Simulation summary

theophrastite (H2NiO2), 2D sheet, layer count 2 by r2SCAN+rVV10 => electron affinity 0.9 eV
Ge in P43212, (001) surface, 5.3 Å film, hydrogen-capped by DFT-PBE => electron affinity 3.4 eV
chalcopyrite magnesium silicon diphosphide in I-42d, #122, (110) facet, t_film = 12.2 Å by DFT-PBE => electron affinity 4.3 eV
monoclinic aluminum orthotantalate (AlTaO4) in C2/m, #12, (110) facet, t_film = 7.2 Å by DFT (LDA) => electron affinity 3.7 eV
PbGeO3 in C2/m, (001) surface, 13.4 Å film by HSE06@PBE => electron affinity 4.0 eV
orthorhombic SnHfO4 in Cmmm, #65, (100) facet, t_film = 6.7 Å by rSCAN => electron affinity 5.8 eV
monoclinic Sb6SSe2Te6 in Cm, #8, 2D sheet, 1-layer slab by PBE+D3(BJ) (remark: doubtful) => electron affinity 4.0 eV
CuPt-ordered In2AsSb in R3m, (11-20) surface, 6.7 Å film by DFT-PBEsol => electron affinity 4.5 eV
orthorhombic ordered Mg0.5Zn0.5O in Pmc2_1, #26, (010) facet, t_film = 5.6 Å by DFT-r2SCAN => electron affinity 2.9 eV
orthorhombic ditantalum pentoxide (Ta2O5) in Cmmm, #65, (010) facet, t_film = 13.1 Å by AM05 => electron affinity 4.5 eV [measured: Ta2O5 (phase not stated): electron affinity 3.3 eV]
wurtzite indium monophosphide, (11-20) facet, t_film = 6.2 Å by DFT-PBEsol => electron affinity 4.3 eV [measured: InP (F-43m): electron affinity 4.38 eV (p-type)]
MoSSe, neutral Se-on-S antisite in a sheet, 36-atom cell by PW91 (remark: doubtful) => electron affinity 3.8 eV
SnF2 in Fm-3m, (111) surface, 13.4 Å film by HSE06@PBE => electron affinity 1.7 eV
hexagonal SrKCO3F in P-6m2, #187, (11-20) facet, t_film = 10.5 Å by DFT-PBEsol => electron affinity 1.7 eV
trigonal ordered In0.5Ga0.5S in P3m1, #156, 2D sheet, layer count 3 by PBE+D3(BJ) (remark: doubtful) => electron affinity 4.4 eV
monoclinic ordered W0.5Mo0.5Se2 in C2/m, #12, 2D sheet, layer count 2 by HSE06@PBE => electron affinity 3.5 eV
SnHfO3 in R-3, sheet, 2 layers by DFT (LDA) => electron affinity 2.7 eV
CdS in P63/mmc, (11-20) surface, 11.5 Å film by vdW-DF-cx => electron affinity 4.9 eV [measured: CdS (P63mc): electron affinity 4.8 eV (single crystal, photoemission)]
boron monoarsenide (BAs), (110)-oriented film, ≈14-Å-thick layer by DFT-r2SCAN => electron affinity 4.7 eV
rhombohedral CrCsS2 in R-3m, #166, (11-20) facet, t_film = 7.3 Å by DFT-r2SCAN => electron affinity 2.5 eV
Mo3S4SeTe in Cm, sheet, 2 layers by PBE+D3(BJ) (remark: doubtful) => electron affinity 3.7 eV
monoclinic ordered Ga0.8Al0.2As in Cm, #8, (010) facet, t_film = 4.1 Å by vdW-DF => electron affinity 3.5 eV
rhombohedral diindium trisulfide (In2S3) in R-3c, #167, (0001) facet, t_film = 8.9 Å by DFT-PBE => electron affinity 5.1 eV
Al2Si2O7, (001)-oriented film, roughly 9 angstroms thick, using the ordered phase's crystallographic axes, outermost aluminum atoms replaced by scandium by DFT (LDA) => electron affinity 1.2 eV